Computed values

r2SCAN+rVV10 predicts that ilmenite ZnSnO3 has an enthalpy of formation of -1.79 eV atom⁻¹.
G₀W₀@r2SCAN (with r2SCAN's spin-orbit coupling added) gives CsK2Au3Sb2 (R-3m) a calculated minimum direct band gap (G0W0+SOC) of 1.52 eV and a calculated energy of the minimum direct gap above Eg in G₀W₀ with SO coupling of 0.00 eV.
PBEsol gives the (10-17) surface of Hf4C3 (R-3m) an E_vac − EF of 3.88 eV.
r2SCAN gives the (0001) surface of hexagonal Sc3In (P63/mmc) a surface formation energy of 1.19 J m-2.
r2SCAN predicts that Sr2Co2O5 (Cc) has a maximum local magnetic moment of 2.69 μ_B, a spontaneous magnetization of 0.00 T and a lowest energy among non-FM spin configurations, referenced to FM of -90 meV per magnetic atom. In experiments on SrCoO2.5 (Ima2), the ordered moment is 3.12 μB (for Co, give or take 0.13, the larger of two, on the octahedral site, at 10 K, by neutron diffraction, on a powder).
HSE06 gives La4Au2O (Fd-3m) a calculated band gap of 0.00 eV.
r2SCAN gives Ir3Ge7-type Mo3Sb7 a mean atomic volume of 22.3 Å³ per atom.
r2SCAN predicts that a (221) slab of Mg3In5 (Cmmm) (slab: large) has an energy of adsorption of OH (r²SCAN meta-GGA) of -1.58 eV, an energy of adsorption of OOH (r²SCAN meta-GGA) of 2.82 eV and a r²SCAN relative adsorption energy ΔΔE_ads(OH − OOH) of -4.407 eV.
r2SCAN+rVV10 gives CdIn2Se4 (I-42m) a mean atomic volume of 28.4 Å³ per atom.
r2SCAN+U gives Fe2Mo3O8 (P63mc) a mean atomic volume of 11.3 Å³ per atom. When it is measured, the volume is 11.16 Å³/atom (diffraction).
HSE06, of the electrons alone, at long wavelengths predicts that LaBO3 (Pnma) has an optical anisotropy Δn of 0.091 and a RI of 1.842. In the lab, LaBO3 (Pnma) shows a refractive index of 1.856 (at 589 nm, middle principal value).
r2SCAN+rVV10, against HSE06's band edges predicts that a Sr-on-Rh substitution in RhSe2Cl7 (P2_1/c) has a donor ionisation energy (EC − ED) of 2.14 eV, an acceptor level position above Ev of 1.96 eV and an energy separation between the deepest defect level and the nearest band edge of 1.29 eV.
r2SCAN gives LaMg4Ni (Pmma) a calculated band gap of 0.00 eV.
HSE06 gives InGeSe3 (P-31m) a calculated band gap of 1.40 eV.
r2SCAN+rVV10 predicts that CsSrAsTe3 (P2_1/c) has a mean atomic volume of 38.3 Å³ per atom.
r2SCAN's bands with HSE06's correction to the gap (with spin-orbit coupling) gives RuGa3 (P4_2/mnm) (temperature: 300, doping: 20) a calculated Eg with SOC (negative values indicate band overlap) of 0.80 eV.